Computed values

bismuth telluride iodide (BiTeI) (P3m1, #156) by r2SCANh (remark: of the electrons alone, at long wavelengths) => optical index n 3.03, optical anisotropy Δn 0.884
KCu4AsS4 (P21, #4) by optB86b-vdW => length of lattice vector a 6.491 angstrom, b-axis lattice constant 6.354 angstrom, unit cell dimension c 9.548 angstrom, unit-cell angle β 102.44 deg
samarium orthoaluminate perovskite by PBEsol => electronic part of the relative permittivity (εel) 4.42
YAG (yttrium aluminum garnet) (Ia-3d, #230) by PBE (remark: of the electrons alone, at long wavelengths) => optical index n 1.91, optical anisotropy Δn 0.000 [observed: refractive index = 1.82 (garnet, at 800 nm, 300 K)]
bismuth copper oxyselenide (BiCuOSe) (P4/nmm, #129) by r2SCAN+rVV10 => B0 91 GPa [observed: bulk modulus = 83 GPa (powder, synchrotron XRD in diamond anvil cell)]
D022 VNi3 by HSE06 => magnetic moment per atom 0.0 Bohr magnetons per atom
CsCl-type cesium bromide (Pm-3m, #221), r2SCAN+rVV10 optimized structure by LC-ωPBE => theoretical E_gap 10.9 eV [observed: band gap = 7.3 eV]
akimotoite (magnesium metasilicate) by r2SCAN => B0 214 GPa [observed: bulk modulus = 212 GPa (ilmenite, Brillouin scattering)]